According to GGA-PBEsol, GeSi5N8 (I-4) (at 8 GPa) has a (V − V0)/V0 of -2.986 %.
At the HSE06 hybrid DFT level, cubic perovskite lead titanate (started as Pm-3m) shows a theoretical minimum direct band gap of 2.705 eV.
According to GGA-PBEsol, a nanosheet of Mo2SSe3 (remark: doubtful) has an ionisation energy of 5.65 eV.
At the PET-OMat-S (machine-learned potential) level, MnZn3 (P4/mmm) (+1.6% biaxial strain in the (001) plane, other dimensions held) (remark: doubtful) shows an elastic strain energy of 5.274 meV/atom and an average in-plane normal stress (+ tensile, − compressive) of 2.745 GPa.
According to r2SCAN meta-GGA, MnSTe (P-6m2) (on the lattice of ReSTe) has a density of states N(E) averaged over approximately EF ± 0.2 eV of 0.403 states/eV per atom, a near-EF spin polarization of 58.16 % and a maximum site-projected spin moment of 3.406 μ_B.
According to GGA-PBEsol, a nanosheet of NbOBrI (+0.75% biaxial strain in its plane) has an average nearest-neighbor distance ⟨dNN⟩ of 2.280 Å, a separation of the outermost nuclei along the surface normal of 4.162 Å, a smallest first-neighbour distance of iodine of 2.864 Å and a distance from iodine to the furthest atom in its first coordination sphere of 2.864 Å.
When unstrained ZnGeN2 (beta-NaFeO2-type orthorhombic, Pna21) is measured, the band gap is 3.4 eV (powder, UV-vis diffuse reflectance). At the r2SCAN meta-GGA level, orthorhombic zinc germanium nitride (Pna21) (+4.5% biaxial strain in the (001) plane) shows a theoretical band gap of 1.71 eV.
At the PET-OMAD-S (machine-learned potential) level, Ti3VC2N2 (R3m) (remark: without LO-TO splitting) shows a maximum zone-center phonon frequency (no LO-TO splitting) of 700 1/cm.
In the lab, unstrained SiC (27-layer polytype, R3m) shows a volume of 10.34 Å³/atom (diffraction). According to MEAM (force field), 27R-SiC (R3m) (+1.5% uniaxial strain along [0001]) has an average volume per atom of 10.5 Å3/atom.
At the GGA-PBEsol level, B3PSb2 (P3m1) shows a theoretical band gap of 0.39 eV.
At the GFN1-xTB (tight binding) level, boron nitride (BN) (F-43m) (at 1.5 GPa) shows an electron effective mass of 0.91 m0.
According to GGA-PBE, RuAl2 (I4/mmm) (-1.5% uniaxial strain along [100], other dimensions held) has an elastic strain energy of 3.212 meV/atom and a longitudinal stress in uniaxial tension (+) or compression (−) of -4.575 GPa.
At the GGA-PBEsol level, LiPd (P-6m2) (+3% biaxial strain in the (10-10) plane, other dimensions held) shows a theoretical band gap of 0.00 eV.
Experimentally, unstrained SnS2 (P-3m1) has a highest zone-centre phonon of 339 cm⁻¹ (single crystal, room-temperature far-infrared reflectivity). According to PET-OMat-S+D3(BJ) (machine-learned potential), 2H-tin disulfide (+3.6% shear strain between [1-100] and [0001]) (remark: without LO-TO splitting) has a maximum zone-center phonon frequency (no LO-TO splitting) of 337 1/cm.
At the RPBE level, AlBNAs (R3m) (-2.25% biaxial strain in the (0001) plane) (remark: without LO-TO splitting) shows a maximum zone-center phonon frequency (no LO-TO splitting) of 838 1/cm.
At the GGA-PBE level, Ge2STe (Cm) (-1% biaxial strain in the (001) plane) (remark: doubtful) shows a hole effective mass (harmonic mean over directions) of 0.209 m0.
At the GGA-PBEsol level, Zr6NiZn (Pm-3) (-1.6% uniaxial strain along [111]) shows an average volume per atom of 19.4 Å3/atom.
According to r2SCAN meta-GGA, W3MoGeSi7 (Pmm2) has a density of states N(E) averaged over approximately EF ± 0.4 eV of 0.108 states/eV per atom.
At the r2SCAN meta-GGA level, B4Al2N5P (P3m1) (remark: doubtful) shows a density of states N(E) averaged over approximately EF ± 0.4 eV of 0.063 states/eV per atom.
According to MACE-MPA-0 (machine-learned potential), W3Ni (Pm-3m) has a Hill shear modulus of 74.50 GPa, a Young's modulus (Voigt–Reuss–Hill average) of 205.7 GPa, a C11 of 349.3 GPa, a C12 of 254.8 GPa, a C44 of 101.0 GPa and a Poisson's ratio (Voigt–Reuss–Hill average) of 0.380.
At the DFT-LDA level, Li2In2SSe3 (C2) shows a formation energy of -0.89 eV/atom.
In the lab, unstrained InGaO3 (β-Ga2O3 type, C2/m) shows a band gap of 3.3 eV (approximate). According to rev-vdW-DF2, hexagonal InGaO3 (P63/mmc) (+2% biaxial strain in the (0001) plane) has a theoretical band gap of 1.31 eV.
In experiments on Al2O3 (R-3c), the volume is 8.49 Å³/atom (diffraction). According to GGA-PBE, alumina (Al2O3) (R3m) has an average volume per atom of 9.3 Å3/atom.
According to PET-MAD-S 1.6 (machine-learned potential), Na6ZnSb2 (C2/m) has a formation energy of -0.36 eV/atom.